Within PET-OMat-S (machine-learned potential), 14H-SiC in P3m1 (+1% biaxial strain in the (0001) plane) is found to have a V/N of 11 Å3/atom. When unstrained SiC (P3m1) is measured, the volume is 10.35 Å³/atom (diffraction). Within PBE, Ge₃C in P6₃mc is found to have a frequency of the lowest Γ-point optical mode (negative values denote imaginary frequencies) of 50.72 1/cm.